Nb$_{8}$C$_{7}$ (P4$_{3}$32) | r2SCAN | formation enthalpy -0.69 eV atom⁻¹
Tl2HgBr4 (P4/mmm) | r2SCAN with spin-orbit coupling | valence-band-edge spin splitting calculated with r²SCAN 0.000 meV | Rashba parameter at the VBM (r2SCAN) 0.00 eV Å | CBM spin splitting (r2SCAN) 0.000 meV | r²SCAN conduction-band-edge Rashba constant 0.00 eV Å | valley splitting at the valence band maximum (r2SCAN) 0.000 meV
TlSbO3 (P-31c) | r2SCAN+rVV10 | volume 17.2 Å^3/atom; vs expt.: TlSbO3 (P6322): volume 17.40 Å³/atom (diffraction)
TlGa2S2 (P-6m2) | r2SCAN+rVV10 | crystal density 5.86 g/cc | E$_{hull}$ (compound itself excluded from the hull) 77 meV atom⁻¹ | cohesive energy per atom 3.46 eV atom⁻¹ | total DOS at the Fermi energy 0.24 per eV per atom
W$_{2}$LiNaN$_{2}$F$_{8}$ (P1) | r2SCAN | magnetic moment per atom 0.00 μB/atom
BaPb2P2 (R-3m) | r2SCAN | crystal density 6.62 g/cc | E$_{hull}$ (compound itself excluded from the hull) -40 meV atom⁻¹ | cohesive energy per atom 3.53 eV atom⁻¹
MgKP (P4/nmm) | HSE06 | calculated direct gap E$_{g}$^dir 2.63 eV
WCu$_{2}$Te$_{4}$ (P$\bar{4}$2m) | r2SCAN+rVV10 | volume 28.3 Å^3/atom
HfZrN2Se (P-6m2) | r2SCAN | calculated direct gap E$_{g}$^dir 1.96 eV
Pb$_{2}$BaS$_{3}$ (Cmcm) | G0W0 with spin-orbit coupling | calculated bandgap 1.44 eV
BiMnTe2I (R3m) | r2SCAN+rVV10 | magnetic moment per atom 0.00 μB/atom
TiZr$_{2}$N$_{3}$ (Immm) | r2SCAN | magnetic moment per atom 0.00 μB/atom
rock-salt BaS (Fm-3m) | r2SCAN+rVV10 with independent particles and HSE06's gap, at long wavelengths | long-wavelength birefringence in the independent-particle approximation 0.000 | static refractive index in the independent-particle approximation 2.10; vs expt.: refractive index 2.16 (at 590 nm)
CdPbI4 (#12) | r2SCAN+rVV10 | formation enthalpy -0.71 eV atom⁻¹
Ba(BF4)F (P3) | r2SCAN | optical permittivity ε$_{opt}$ 2.16
LuTlS$_{2}$ (R$\bar{3}$m) | HSE06 | calculated direct gap E$_{g}$^dir 3.20 eV
Mg3SnO (Pm-3m) | r2SCAN+rVV10 | magnetic moment per atom 0.00 μB/atom
Ni$_{2}$CsSe$_{3}$ (R$\bar{3}$m) | r2SCAN+rVV10 | ε(0) 14.4
CoCeSi$_{2}$ (Cmcm) | PBE | magnetic moment per atom 0.00 μB/atom
BiRuZr (F$\bar{4}$3m) | phonons alone in PBEsol, at 300 K | electron mean free path λ (300 K) 2.0 nm
ZnCsSb$_{2}$ (P2$_{1}$/c) | r2SCAN | volume 38.1 Å^3/atom
AlBiBr$_{6}$ (P$\bar{1}$) | r2SCAN+rVV10 | crystal density 4.57 g/cc | E$_{hull}$ (compound itself excluded from the hull) 1 meV atom⁻¹ | cohesive energy per atom 2.93 eV atom⁻¹
Ga$_{2}$In$_{2}$Ba (I4/mmm), wavelength: 300, thickness: 10 | PBEsol, for the best-conducting or the mean polarisation | energy of the first plasmon for the polarisation of highest conductivity or averaged over polarisations 11.25 eV
AlHf$_{3}$B$_{4}$ (P$\bar{6}$m2) | r2SCAN | volume 12.4 Å^3/atom
InTiHfC (P6$_{3}$mc) | r2SCAN | room-temperature resistivity 12.6 μΩ-cm; vs expt.: InTiHfC (alloy, P63/mmc): resistivity 28 μΩ cm (295 K)
ReZr (Pm$\bar{3}$m) | r2SCAN+rVV10, for the best-conducting or the mean polarisation | energy of the first plasmon for the polarisation of highest conductivity or averaged over polarisations 13.27 eV
Cu$_{3}$Ru$_{2}$Ho$_{5}$ (R$\bar{3}$m) | PBEsol | full-QHA α$_{V}$/3 at room temperature (PBEsol) 11.4 ppm/K | magnitude ratio of negative to positive mode contributions to the CTE at room temperature (PBEsol) 0.0 %
HgBaSbH (P4/nmm) | phonons alone in PBEsol, at 300 K | electron mean free path λ (300 K) 9.0 nm
Y$_{2}$O$_{3}$ (R$\bar{3}$c), temperature: 300 | Boltzmann equation in PET-MAD, on a structure that the potential relaxed and DFT didn't | fractional contribution of the wave-like channel to κ$_{ph}$ at room temperature from the BTE using a machine-learning potential (MLP) 2 % | four-phonon scattering fraction for heat-carrying phonons at room temperature (BTE, MLIP) 4 % | phonon mean-free-path at a normalised accumulated thermal conductivity of 0.5 at room temperature (Peierls–Boltzmann equation, ML interatomic potential) 84.6 nm
BiNd$_{2}$N (P4/nmm) | r2SCAN+rVV10 | volume 25.9 Å^3/atom
CrNa$_{2}$Se$_{2}$ (Ibam) | r2SCAN+rVV10 | volume 23.6 Å^3/atom
MoSnO$_{4}$ (I4$_{1}$/a) | r2SCAN+rVV10 | crystal density 5.54 g/cc | E$_{hull}$ (compound itself excluded from the hull) 173 meV atom⁻¹ | cohesive energy per atom 5.36 eV atom⁻¹